Computed values

## Ta2MoWSi2C6 [Cm, #8], biaxial ε_∥ = +2.4%, (001) plane
r2SCAN meta-GGA results
maximum first-shell bond length around molybdenum: 2.165 Å
strain perpendicular to the (001) plane: -2.134 %

## Rb2CuNiF6 [Fm-3m, #225]
PBEsol+DMFT results
maximum dynamically screened moment of a d shell in the paramagnetic state: 1.923 Bohr magnetons
largest unscreened (instantaneous) d-shell local moment: 1.942 Bohr magnetons

## Fe3Ag5CoNi [Pm, #6]
TM results
average DOS within approximately ±0.2 eV of the Fermi level: 0.735 states/eV per atom
spin polarisation of the electronic states near the Fermi level: -64.85 %
maximum local spin moment: 2.898 Bohr magnetons

## Fe12NiPd3 [Pm-3m, #221]
PET-OMat-S (machine-learned potential) results
isotropic aggregate V_P: 5.168 km/s
polycrystalline shear wave velocity: 2.360 km/s
Debye temperature Θ_D from the average sound velocity: 340.6 K

## Sn3CGe2 [Imm2, #44], P = 6 GPa
PET-OMAD-S (machine-learned potential) results
average volume per atom: 21.9 Å3/atom

## PdGe4 [P3121, #152]
DFT (PBEsol) results
elastic modulus C44: 40.63 GPa
ν_VRH: 0.329
isotropic aggregate V_P: 4.370 km/s
polycrystalline shear wave velocity: 2.204 km/s
Debye temperature Θ_D from the average sound velocity: 281.6 K

## Fe6GaGe2 [P-62m]
DFT (PBEsol) results
average volume per atom: 11.9 Å3/atom

## ZnInPTe [R3m, #160]
MACE-MPA-0+D3(BJ) (machine-learned potential) results
bulk elastic modulus: 62 GPa

## Ta3W2Ru3 [Imm2, #44]
r2SCAN meta-GGA results
average volume per atom: 15.9 Å3/atom

## Al4SiC4 [P63mc, #186], biaxial ε_∥ = -3%, (0001) plane
CAM-B3LYP results
computed energy band gap: 5.08 eV
expt.: unstrained Al4SiC4 (hexagonal wurtzite-type Al4SiC4, P63mc): band gap 2.5 eV (phase modulated spectroscopic ellipsometry)

## TaAl [Pm-3m, #221]
r2SCAN meta-GGA results
average volume per atom: 16.5 Å3/atom

## Cu2TiSe2Te [Imm2, #44], keeping the Cu2SnSe2Te lattice
HSE06 hybrid DFT results
computed smallest direct gap: 1.394 eV

## Sc5PdIn4 [P4/mmm, #123], keeping the Sc5PdGe4 lattice
r²SCAN+SOC results
average DOS within approximately ±0.2 eV of the Fermi level: 0.642 states/eV per atom

## CdPt2Al [P4/mmm, #123], keeping the MgPt2Al lattice
WC results
average DOS within approximately ±0.2 eV of the Fermi level: 0.374 states/eV per atom
mean carrier speed at the Fermi energy: 6.557 10⁵ m/s

## V3CP [Cmcm, #63], biaxial ε_∥ = +1%, (001) plane
r2SCAN meta-GGA results
average volume per atom: 11.3 Å3/atom

## Ti2NbCrC3 [Cm, #8], keeping the Ti2TaNbC3 lattice
r2SCAN meta-GGA results
total magnetic moment per atom: 0.25 μB per atom

## Sn3Zn2SeTe4 [R3m, #160]
vdW-DF2 results
remark: doubtful: it includes the strain energy of another functional's geometry
enthalpy of formation: -0.14 eV atom⁻¹

## TiV3Rh12 [Im-3m, #229]
DFT (PBEsol) results
computed energy band gap: 0.00 eV

## Co4PtPd2Ni3 [P4mm]
r2SCAN meta-GGA results
elastic modulus C44: 109.9 GPa
maximum local spin moment: 2.116 Bohr magnetons
ν_VRH: 0.379
isotropic aggregate V_P: 5.034 km/s
polycrystalline shear wave velocity: 2.220 km/s
Debye temperature Θ_D from the average sound velocity: 324.4 K

## W2Ru7Ni [P3m1, #156]
SevenNet-0 (machine-learned potential) results
enthalpy of formation: 0.12 eV atom⁻¹

## Ge4RuCo4Ni [P4/mmm]
PET-OMat-S (machine-learned potential) results
Hill-averaged shear modulus G_H: 28.16 GPa
E_Hill: 79.89 GPa
elastic modulus C11: 214.3 GPa
elastic modulus C12: 155.9 GPa
elastic modulus C13: 123.0 GPa
elastic modulus C33: 239.7 GPa

## CsKNaAs [P-3m1, #164], keeping the CsKNaP lattice
r²SCAN-L results
computed smallest direct gap: 0.389 eV

## NiPtAuZn [P4/mmm, #123], ferromagnetic order
r2SCAN meta-GGA results
a: 3.951 Å
cell parameter along the c axis: 7.270 Å
mass per unit volume: 15.11 g/cc
average nearest-neighbour interatomic distance: 2.656 Å

## FePb [P6/mmm, #191]
MS2 results
total magnetic moment per atom: 1.20 μB per atom

## Ag2CuSn2 [I4/mmm, #139]
HISS results
computed energy band gap: 0.00 eV

## Ca2TeF2 [P-3m1, #164]
vdW-DF2 results
average volume per atom: 22.2 Å3/atom

## Nb3Ru6AlNi2 [Immm, #71]
r²SCAN+rVV10 results
average volume per atom: 14.0 Å3/atom

## HfTaMo2Ge2 [P4mm, #99]
PET-OMAD-S (machine-learned potential) results
enthalpy of formation: -0.39 eV atom⁻¹

## ZrTe3 [Cmcm, #63], P = 4.5 GPa
DFT-LDA results
average DOS within approximately ±0.2 eV of the Fermi level: 0.298 states/eV per atom

## MgNbRh2 [Fm-3m, #225], keeping the MgNbFe2 lattice
PET-OMat-S (machine-learned potential) results
elastic modulus C11: 313.6 GPa
elastic modulus C12: 322.6 GPa
elastic modulus C44: 119.0 GPa

## Ti4Nb4Mo4CoCu3 [P-43m, #215]
r2SCAN meta-GGA results
average volume per atom: 15.4 Å3/atom

## LuCuZnAs2 [P3m1, #156]
DFT (PBEsol) results
average volume per atom: 18.4 Å3/atom